[LDA] ordered VS0.5Se0.5Te [#156]: density of states N(E) averaged over approximately EF ± 0.2 eV = 0.760 states/eV per atom, spin polarization near EF = -30.45 %, largest on-site spin moment = 0.958 μB
[r²SCAN] WSTe, sheet, +1% biaxial strain in its plane (remark: doubtful): valence band maximum below the vacuum level = 4.37 eV
[PBEsol] BaSrTi2O6 [Fm-3m], +3% uniaxial strain along [111], other dimensions held: strain energy = 11.12 meV/atom, σ_uniaxial (tensile > 0) = 9.509 GPa
[HSE06@PBE] LuAgSe2 [#19], uniaxial strain ∥ [100]: +2.4%: calculated direct gap Eg,dir = 2.209 eV
[optB86b-vdW+U] Li2MnN2 [#164], uniaxial strain ∥ [1-100]: +0.75%: largest on-site spin moment = 3.305 μB
[PBE] WTe2, sheet, +3% uniaxial strain along a shortest lattice vector, other dimensions held: CBM effective mass = 0.29 m_0
[PBE] CaCoO2 [P4/mmm], -0.8% uniaxial strain along [100]: DOS at the Fermi level = 0.765 states/eV per atom, mean carrier speed at the Fermi energy = 2.802 10⁵ m/s, spin polarization near EF = -75.39 %, largest on-site spin moment = 1.786 μB, strain energy = 0.487 meV/atom, σ_uniaxial (tensile > 0) = -1.474 GPa
[RPBE] inverse perovskite Ba3PbO [#221], (001) biaxial strain, ε = -0.8%: strain energy = 0.885 meV/atom, mean in-plane normal stress in the tension-positive convention = -0.520 GPa
[HSE06@PBE] Zr3Si3N8 [#146]: calculated band gap = 3.86 eV
[HSE06] Y3ScIn4Ga4N12 [P3m1]: calculated direct gap Eg,dir = 2.540 eV
[PBE] Li4SrTe2Br2 [P4/mmm]: calculated direct gap Eg,dir = 2.401 eV
[LAK] AlGaSnO5 [#10]: reciprocal of the direction-averaged inverse hole effective mass = 3.863 m_0
[r²SCAN+rVV10] ordered W0.5Mo0.5STe [#187]: arithmetic mean of the Voigt and Reuss shear moduli = 33.02 GPa, aggregate Young's modulus Y (VRH) = 81.09 GPa, elastic stiffness coefficient c11 = 165.1 GPa, elastic stiffness coefficient c12 = 54.84 GPa, elastic stiffness coefficient c13 = 12.14 GPa, elastic stiffness coefficient c33 = 50.14 GPa
[PBE+D3(BJ)] AlBNP [#187], (0001) biaxial strain, ε = -1%: V/N = 13.8 Å3/atom
[PBE+D3(BJ)] ordered Mg0.5Cd0.5Cl2 [#10]: E_f = -1.58 eV/atom
[LDA] Rb3TaNb2O9 [#8]: calculated direct gap Eg,dir = 2.608 eV
[PBE+D4] ordered AlAs0.5Sb0.5 [#115]: bulk modulus B0 = 62 GPa
[PBE+D3] ordered InP0.875As0.125 [#146]: V/N = 24.1 Å3/atom
[LDA] Mg6S2SeTe3 [#8]: theoretical density = 3.404 g/cm³, average nearest-neighbor distance ⟨dNN⟩ = 2.535 angstrom, a-axis length = 15.74 angstrom, lattice parameter b = 4.290 angstrom, c lattice constant = 10.04 angstrom, conventional-cell β = 104.8 °
[PBEsol] GeSi5 [#156], (0001) biaxial strain, ε = +2.25% (remark: without LO-TO splitting): highest optical phonon frequency at Γ = 486 1/cm
[r²SCAN] MgTa2O6 [P42/mnm]: calculated direct gap Eg,dir = 3.425 eV; vs experimental value: optical gap 4.28 eV (at an unstated temperature, from the absorption edge in transmission, on a single crystal)
[PET-MAD-S 1.6 (machine-learned potential)] HfNb2N3 [#139], uniaxial strain ∥ [001]: +2%: V/N = 11.3 Å3/atom
[HSE06] Fe2SbPSe6, atomically thin sheet: net spin moment = 0.20 μB per atom
[PBE] MnFe2Pd3 [#123], strained +3% in shear between [001] and [100]: net spin moment = 1.82 μB per atom
[r²SCAN+D3(BJ)] B4 MgO: calculated band gap = 4.25 eV; vs experimental value: MgO (Fm-3m): band gap 7.8 eV (direct)
[HSE06@PBE] ordered GaP0.4As0.4Sb0.2 [#8], (001) biaxial strain, ε = -4.5%: calculated band gap = 0.84 eV
[r²SCAN] cubic LaH2: a-axis length = 5.659 angstrom, theoretical density = 5.165 g/cm³, average nearest-neighbor distance ⟨dNN⟩ = 2.450 angstrom; vs experimental value: a = 5.663 Å (cubic, 0 K), density 5.14 g/cm³ (fcc)
[PBE] Sc2PbZrO6 [#31]: a-axis length = 7.985 angstrom, lattice parameter b = 5.829 angstrom, c lattice constant = 5.515 angstrom, theoretical density = 6.266 g/cm³, average nearest-neighbor distance ⟨dNN⟩ = 2.134 angstrom
[PBE] RuCoNi2Si8 [P2/m]: density of states N(E) averaged over approximately EF ± 0.4 eV = 0.294 states/eV per atom
[MACE-MPA-0 (machine-learned potential)] B2 NiMn [#221]: arithmetic mean of the Voigt and Reuss shear moduli = 67.33 GPa, aggregate Young's modulus Y (VRH) = 177.0 GPa, Poisson's ratio (Hill) = 0.315
[HSE06] H2MnO2, sheet, -1% biaxial strain in its plane: net spin moment = 1.00 μB per atom
[GW (G₀W₀@PBE)] PbCdSeTe [P3m1]: calculated band gap = 1.17 eV